| compound | symmetry | case | method | result | observed |
|---|---|---|---|---|---|
| magnesium carbodiimide | No. 166 | - | r²SCAN | unit-cell parameter a 3.256 Å; length of lattice vector c 14.13 Å; ρ_calc 2.471 g/cm³; average nearest-neighbor distance 1.467 Å; d_min(N–first shell) 1.226 Å; distance from nitrogen to the furthest atom in its first coordination sphere 1.226 Å | a = 3.273, c = 14.128 Å (powder X-ray diffraction) |
| Ti3Mn | Immm | - | r²SCAN | unit-cell parameter a 3.047 Å; b-axis length 4.439 Å; length of lattice vector c 8.958 Å; ρ_calc 5.443 g/cm³; average nearest-neighbor distance 2.506 Å; d_min(Ti–first shell) 2.444 Å | - |
| Cd5STe4 | I-4 | - | HSE | unit-cell parameter a 10.15 Å; length of lattice vector c 6.425 Å; ρ_calc 5.541 g/cm³; average nearest-neighbor distance 2.702 Å; d_min(Te–first shell) 2.827 Å; distance from tellurium to the furthest atom in its first coordination sphere 2.848 Å | - |
| Ni4RuTa | No. 216 | - | GGA-PBEsol | unit-cell parameter a 6.569 Å; ρ_calc 12.11 g/cm³; average nearest-neighbor distance 2.448 Å | - |
| AgCaPO4 | No. 82 | - | r²SCAN | unit-cell parameter a 5.468 Å; length of lattice vector c 7.736 Å; ρ_calc 3.488 g/cm³; average nearest-neighbor distance 1.761 Å | - |
| MoHfSe2Te2 | No. 187 | - | rVV10 | unit-cell parameter a 3.596 Å; length of lattice vector c 13.77 Å; ρ_calc 7.405 g/cm³; average nearest-neighbor distance 2.755 Å | - |
| silver diphosphide | No. 14 | - | r²SCAN | unit-cell parameter a 6.212 Å; b-axis length 5.085 Å; length of lattice vector c 7.843 Å; ρ_calc 4.960 g/cm³; average nearest-neighbor distance 2.298 Å; lattice parameter β (conventional cell) 113.4 deg | a = 6.217, b = 5.059, c = 7.806 Å (on the paper's own axes), density = 5.01 g/cm³ |
| elemental gallium | No. 166 | at 1 GPa | r²SCAN | unit-cell parameter a 6.957 Å; ρ_calc 5.441 g/cm³; average nearest-neighbor distance 2.504 Å; d_min(Ga–first shell) 2.395 Å; distance from gallium to the furthest atom in its first coordination sphere 2.667 Å; volumetric strain -1.793 % | Ga (Cmce) at ambient pressure: density = 5905 kg/m³ (298 K) |
| CaSrO4 | No. 5 | -1.5% biaxial strain in the (001) plane | r²SCAN | unit-cell parameter a 6.916 Å; b-axis length 3.685 Å; length of lattice vector c 7.301 Å; ρ_calc 3.865 g/cm³; average nearest-neighbor distance 1.813 Å; d_min(Sr–first shell) 2.486 Å | - |
| AuSr2Sb | No. 225 | - | r²SCAN | unit-cell parameter a 7.889 Å; ρ_calc 6.682 g/cm³; average nearest-neighbor distance 3.416 Å; minimum pair distance r_min around Au sites 3.416 Å | - |
| Ga4ScN5 | No. 87 | - | r²SCAN | unit-cell parameter a 6.711 Å; length of lattice vector c 4.369 Å; ρ_calc 6.648 g/cm³; average nearest-neighbor distance 2.056 Å | - |
| Te2Se | No. 160 | -3% biaxial strain in the (0001) plane | r2SCAN+D3(BJ) | unit-cell parameter a 3.941 Å; length of lattice vector c 19.84 Å; ρ_calc 6.237 g/cm³; average nearest-neighbor distance 2.872 Å; d_min(Te–first shell) 2.818 Å; distance from tellurium to the furthest atom in its first coordination sphere 2.980 Å | - |
| cadmium(II) sulfide | No. 186 | at 10 GPa | r²SCAN | unit-cell parameter a 3.987 Å; length of lattice vector c 45.56 Å; ρ_calc 5.354 g/cm³; average nearest-neighbor distance 2.441 Å; mean distance between the cadmium site and the 4 closest atoms 2.441 Å | CdS (hexagonal, P63mc) at ambient pressure: density = 4.82 g/cm³ (298 K) |
| Au2Ge2BiSb | No. 6 | +0.5% uniaxial strain along [001] | r²SCAN | unit-cell parameter a 5.007 Å; ρ_calc 10.58 g/cm³; average nearest-neighbor distance 2.696 Å; d_min(Ge–first shell) 2.604 Å; distance from germanium to the furthest atom in its first coordination sphere 2.658 Å | - |
| ZnAg2SiS4 | No. 82 | +1.6% uniaxial strain along [110] | HSE | unit-cell parameter a 5.766 Å; length of lattice vector c 10.19 Å; ρ_calc 4.289 g/cm³; average nearest-neighbor distance 2.274 Å; d_min(Ag–first shell) 2.556 Å; distance from silver to the furthest atom in its first coordination sphere 2.633 Å | unstrained ZnAg2SiS4 (monoclinic, Pc): density = 4.366 g/cm³ (calculated from X-ray cell) |
| SnGe12Si3 | No. 156 | - | r²SCAN | unit-cell parameter a 4.008 Å; length of lattice vector c 26.38 Å; ρ_calc 4.862 g/cm³; average nearest-neighbor distance 2.440 Å | - |
| MoSi2-type PdTi2 | No. 139 | +0.75% biaxial strain in the (110) plane | r²SCAN | unit-cell parameter a 3.104 Å; length of lattice vector c 9.996 Å; ρ_calc 6.971 g/cm³; average nearest-neighbor distance 2.727 Å; d_min(Pd–first shell) 2.727 Å; distance from palladium to the furthest atom in its first coordination sphere 2.752 Å | unstrained PdTi2 (I4/mmm): a = 3.09, c = 10.054 Å (X-ray powder diffraction) |
| BiNb5 | No. 65 | - | r²SCAN | unit-cell parameter a 4.645 Å; b-axis length 13.87 Å; length of lattice vector c 3.542 Å; ρ_calc 9.802 g/cm³; average nearest-neighbor distance 2.868 Å; average distance from Nb to its 8 nearest neighbors 2.909 Å | - |
| zeta′-SnAu5 | - | at 15 GPa | r²SCAN | unit-cell parameter a 4.978 Å; length of lattice vector c 14.12 Å; ρ_calc 18.15 g/cm³; average nearest-neighbor distance 2.857 Å; d_min(Au–first shell) 2.849 Å; distance from gold to the furthest atom in its first coordination sphere 2.895 Å | SnAu5 (ζ', R32) at ambient pressure: density = 16300 kg/m³, or 16.3 g/cm³; SnAu5 (R32) at ambient pressure: a = 5.092, c = 14.333 Å (diffraction) |
| β-HgS | F-43m | - | r²SCAN | unit-cell parameter a 5.928 Å; ρ_calc 7.416 g/cm³; average nearest-neighbor distance 2.567 Å; d_min(Hg–first shell) 2.567 Å; distance from mercury to the furthest atom in its first coordination sphere 2.567 Å | a = 5.852 Å (β), density = 7.712 g/cm³ (metacinnabar, X-ray) |
| manganese fluorotitanate | No. 148 | - | r²SCAN | unit-cell parameter a 5.260 Å; length of lattice vector c 13.82 Å; ρ_calc 3.263 g/cm³; average nearest-neighbor distance 1.902 Å | MnTiF6 (VF3 type, R-3c): density = 3.09 g/cm³ (powder, X-ray density) |
| Ga3InAsSb3 | No. 8 | - | r²SCAN | unit-cell parameter a 6.274 Å; b-axis length 5.477 Å; length of lattice vector c 10.90 Å; ρ_calc 6.775 g/cm³; average nearest-neighbor distance 2.771 Å; lattice parameter β (conventional cell) 91.05 deg | - |
| Rb2ZrCl2I4 | C2/m | +0.5% biaxial strain in the (001) plane | HSE | unit-cell parameter a 13.26 Å; b-axis length 8.315 Å; length of lattice vector c 6.726 Å; ρ_calc 3.823 g/cm³; average nearest-neighbor distance 2.879 Å; d_min(Zr–first shell) 2.435 Å | - |
| Ga4MgO7 | No. 15 | - | r²SCAN | unit-cell parameter a 12.58 Å; b-axis length 8.856 Å; length of lattice vector c 5.471 Å; ρ_calc 4.683 g/cm³; average nearest-neighbor distance 1.844 Å; lattice parameter β (conventional cell) 105.0 deg | - |
| LaYTa2O8 | P2 | +1.2% biaxial strain in the (001) plane | r²SCAN | unit-cell parameter a 5.276 Å; b-axis length 5.671 Å; length of lattice vector c 5.351 Å; ρ_calc 7.494 g/cm³; average nearest-neighbor distance 1.993 Å; d_min(Ta–first shell) 1.871 Å | - |
| TiZrHfSe6 | No. 149 | - | r2SCAN+D3(BJ) | unit-cell parameter a 6.407 Å; length of lattice vector c 6.138 Å; ρ_calc 6.023 g/cm³; average nearest-neighbor distance 2.598 Å | - |
| ZnHgSSe | No. 156 | +3% biaxial strain in the (0001) plane | r²SCAN | unit-cell parameter a 4.164 Å; length of lattice vector c 6.694 Å; ρ_calc 6.227 g/cm³; average nearest-neighbor distance 2.480 Å; d_min(Hg–first shell) 2.541 Å; distance from mercury to the furthest atom in its first coordination sphere 2.642 Å | - |
| AlGeO3 | No. 162 | at 5 GPa | r²SCAN | unit-cell parameter a 4.783 Å; length of lattice vector c 5.694 Å; ρ_calc 4.345 g/cm³; average nearest-neighbor distance 1.796 Å; volumetric strain -3.208 % | - |
| Ga2InZn3Pd3Rh3 | No. 35 | at 8 GPa | r²SCAN | unit-cell parameter a 4.311 Å; b-axis length 12.94 Å; length of lattice vector c 5.895 Å; ρ_calc 10.89 g/cm³; average nearest-neighbor distance 2.563 Å; d_min(Ga–first shell) 2.531 Å | - |
| HgCd4S4Te | No. 44 | - | HSE | unit-cell parameter a 4.275 Å; b-axis length 4.276 Å; length of lattice vector c 29.93 Å; ρ_calc 5.499 g/cm³; average nearest-neighbor distance 2.588 Å; d_min(S–first shell) 2.560 Å | - |
| YSbS3 | No. 11 | - | r²SCAN | unit-cell parameter a 7.553 Å; b-axis length 4.012 Å; length of lattice vector c 7.726 Å; ρ_calc 4.366 g/cm³; average nearest-neighbor distance 2.607 Å; lattice parameter β (conventional cell) 94.39 deg | - |
| Cu2SnS3 | Imm2 | - | r²SCAN | unit-cell parameter a 3.877 Å; b-axis length 11.49 Å; length of lattice vector c 5.382 Å; ρ_calc 4.737 g/cm³; average nearest-neighbor distance 2.318 Å | Cu2SnS3 (ZnS type, F-43m): density = 4.74 g/cm³ (directly measured, not X-ray) |